Computed values

Task: estimate the DFT (PBEsol) result for hcp yttrium.
Answer: volume 31.4 Å³ per atom
As measured, it has a volume of 33.18 Å³/atom (diffraction).

Q: What does r²SCAN+SOC give for tetragonal TiTa2Ru3 in P4/mmm?
A: The volume is 15.3 Å³ per atom.

Q: What does LAK give for half-Heusler titanium nickel stannide?
A: The mean electron effective mass is 0.81 electron masses.
As measured, it has an electron mass of 1.9 m_e (half-Heusler, polycrystal, 1.3e+19 carriers per cm³, 298 K, density-of-states, derived from Seebeck coefficient and carrier density, minor Ti6Sn5 and Sn phases, Seebeck and Hall).

Task: estimate the PET-MAD-S 1.6+D3(BJ) (machine-learned potential) result for rhombohedral TiSiC2 in R3m.
Answer: formation energy -0.22 eV per atom

Task: estimate the r2SCAN meta-GGA result for tetragonal Mo2RhCu in P4mm.
Answer: density 10.43 g/cm³, mean distance to the nearest neighbour 2.619 Å, lattice constant a 3.183 Å, lattice constant c 5.633 Å and mean distance from the Rh site to its 14 nearest neighbours 2.833 Å

Q: What does PET-OMAD-S (machine-learned potential) give for tetragonal Mo2N (dimolybdenum nitride) in P42/mnm?
A: The volume is 12.1 Å³ per atom.
In the lab, Mo2N (I41/amd) shows a volume of 11.76 Å³/atom (diffraction).

Task: estimate the r2SCAN meta-GGA result for antifluorite lithium sulphide in Fm-3m.
Answer: volume 15.4 Å³ per atom
In the lab, Li2S (Fm-3m) shows a volume of 15.62 Å³/atom (diffraction).

Task: estimate the LDA+SOC result for alpha-elemental tin in Fd-3m (at 2 GPa).
Answer: density of states within about 0.2 eV of the Fermi level 0.068 states/eV per atom